Calculations on Sc<sub>3</sub>AlN<sub>4</sub> (R-3m) with PBEsol yield an E<sub>form</sub> of -1.87 eV atom⁻¹. Calculations on a neutral native manganese interstitial in MnTe (P6<sub>3</sub>/mmc) (simulation box of 32 atoms) with PBEsol (remark: not the ground state) yield a largest displacement of a host atom of 0.162 Å. Calculations on Ni<sub>6</sub>In<sub>2</sub>BiSb (Pmm2) with revPBE (remark: doubtful: it includes the strain energy of another functional's geometry) yield an E<sub>form</sub> of 0.01 eV atom⁻¹. In the lab, InSe (phase not stated) shows an electron mass of 0.143 m_e. With LDA, we obtain for β-InSe (remark: doubtful: the gap is so narrow that the bands may be inverted) a conduction-band effective mass of 0.06 m₀. With PBEsol, we obtain for NiCuSe<sub>2</sub>S<sub>2</sub>(110) surface (P2/m) (5.8 Å thick film) a surface formation energy of 0.26 J m⁻². Calculations on a two-dimensional (2D) nanosheet of SnGeSe<sub>4</sub> (C2/m) (2-layer-thick film) with PBE+D3 yield an electron affinity χ of 5.48 eV. Calculations on a neutral missing nitrogen atom in Zr<sub>2</sub>CN (R-3m) (simulation box of 28 atoms) with PBEsol yield an average outward relaxation of the first-neighbor shell around the defect of 0.070 Å and a largest displacement of a host atom of 0.073 Å. As measured, BP (F-43m) has a volume of 11.68 Å³/atom (diffraction). With rev-vdW-DF2, we obtain for BP (Fmm2) a volume of 16.3 Å^3/atom.